{"compound": "Mo₂Mn", "space_group": "#139", "method": "LDA", "remark": "not the ground state", "volume [Å³/atom]": 13.5}
{"compound": "B₇N₃P₃As", "space_group": "#44", "system": "at 12 GPa", "method": "HSE06", "lattice constant a [Å]": 2.909, "lattice constant b [Å]": 2.916, "lattice constant c [Å]": 28.86, "density [g/cm³]": 3.874, "mean distance to the nearest neighbour [Å]": 1.753, "shortest distance from P to its first shell of neighbours [Å]": 1.845}
{"compound": "V₄AlB₅", "space_group": "#38", "method": "LDA (VWN)", "density of states within about 0.2 eV of the Fermi level [states/eV per atom]": 0.473}
{"compound": "wurtzite AlSb", "method": "LDA", "volume [Å³/atom]": 28.3, "experimental value": "AlSb (F-43m): volume 28.86 Å³/atom (diffraction)"}
{"compound": "AlGaO₃", "space_group": "#15", "system": "+0.8% biaxial strain in the (001) plane", "method": "r2SCAN", "mean electron mass [m_e]": 0.35}
{"compound": "SiZrTi2O8", "space_group": "P422", "method": "PBEsol", "calculated band gap [eV]": 0.96}
{"compound": "CAl4Cl6O", "space_group": "R3m", "method": "r2SCAN+D3(BJ)", "volume [Å³/atom]": 25.9}
{"compound": "Eu₄Sb₂O", "space_group": "#139", "method": "PBEsol+SOC", "net moment [μB/atom]": 3.97}
{"compound": "TiCo₄Cu", "space_group": "#216", "method": "EAM (force field)", "lowest optical phonon at the zone centre (negative if imaginary) [cm⁻¹]": -29.17}
{"compound": "perovskite YCrO₃", "system": "+0.8% uniaxial strain along [100]", "method": "r2SCAN", "remark": "not the ground state", "lattice constant a [Å]": 5.592, "lattice constant b [Å]": 7.539, "lattice constant c [Å]": 5.228, "density [g/cm³]": 5.693, "mean distance to the nearest neighbour [Å]": 2.037, "shortest distance from Y to its first shell of neighbours [Å]": 2.230, "experimental value": "YCrO3 (orthorhombic distorted perovskite, Pnma): a = 5.512, b = 7.535, c = 5.246 Å (ceramic, 300 K, Pnma setting, powder XRD, on the paper's own axes); unstrained YCrO3 (perovskite, Pnma): density 5.746 g/cm³ (from unit-cell volume)"}
{"compound": "WIr₂", "space_group": "#12", "method": "AM05", "density of states within about 0.2 eV of the Fermi level [states/eV per atom]": 0.834}
{"compound": "Co₇Ni₂Cu", "space_group": "#156", "method": "PBEsol+DMFT", "calculated band gap [eV]": 0.00}
{"compound": "V₃Cr₅", "space_group": "#123", "system": "+2% biaxial strain in the (110) plane", "method": "PBEsol", "density of states within about 0.2 eV of the Fermi level [states/eV per atom]": 0.622, "energy relative to the unstrained cell [meV/atom]": 10.09, "mean in-plane stress, positive in tension [GPa]": 6.899}
{"compound": "Y2Ag4In3", "space_group": "P-3m1", "method": "PBEsol", "volume [Å³/atom]": 20.8}
{"compound": "Cu₅Zn₄Al", "space_group": "#123", "method": "PBEsol", "lowest optical phonon at the zone centre (negative if imaginary) [cm⁻¹]": 74.15}
{"compound": "Ga₇N₅P₂", "space_group": "#160", "method": "r2SCAN", "density of states within about 0.4 eV of the Fermi level [states/eV per atom]": 0.050}